tetragonal CsRbGeCl₄ in I4mm (uniaxial [110] strain of +1%) was studied in HSE06, where its lowest Γ-point phonon frequency excluding acoustic modes (imaginary reported as negative) equals -127.1 cm^-1. tetragonal LaRu₂SiGeN in I4mm was studied in BEEF-vdW (remark: doubtful: the cell and its end members may not have kept one structure), where its ΔE_mix vs. I4/mmm LaRu₂Si₂N and I4/mmm LaRu₂Ge₂N equals 0.198 meV atom⁻¹. Within CHGNet 0.3.0 (machine-learned potential), ilmenite-type LiNbO3 in R-3 is found to have a volume per atom of 11.7 Å3/atom. In the lab, it shows a volume of 11.26 Å³/atom (diffraction). Within PBEsol, rhombohedral La-Pt-Al compound LaPt₄Al₃ in R3̄m (+0.75% biaxial strain parallel to (112̄0)) is found to have a lowest Γ-point phonon frequency excluding acoustic modes (imaginary reported as negative) of 64.84 cm^-1. Within MACE-MPA-0 (machine-learned potential), orthorhombic LaNi₂SbC in Cmcm is found to have a formation energy of -0.34 eV per atom. trigonal francium silver sulfide FrAg₃S₂ in P3̄m1 was studied in LDA+SOC, where its formation energy equals -0.42 eV per atom. tetragonal yttrium copper antimonide YCu₆Sb in P4/mmm was studied in r²SCAN, where its mass density equals 8.060 g/cm^3, its average distance from each atom to its closest neighbor equals 2.728 Å, its unit-cell parameter a equals 5.548 Å, its length of lattice vector c equals 3.963 Å and its Cu-site bond length averaged over the 12 nearest neighbours equals 2.784 Å. Within r²SCAN, tetragonal strontium mercury fluoride SrHgF₄ in P4/mmm (m/n superlattice, m = 1, n = 1) is found to have a formation energy of -2.93 eV per atom.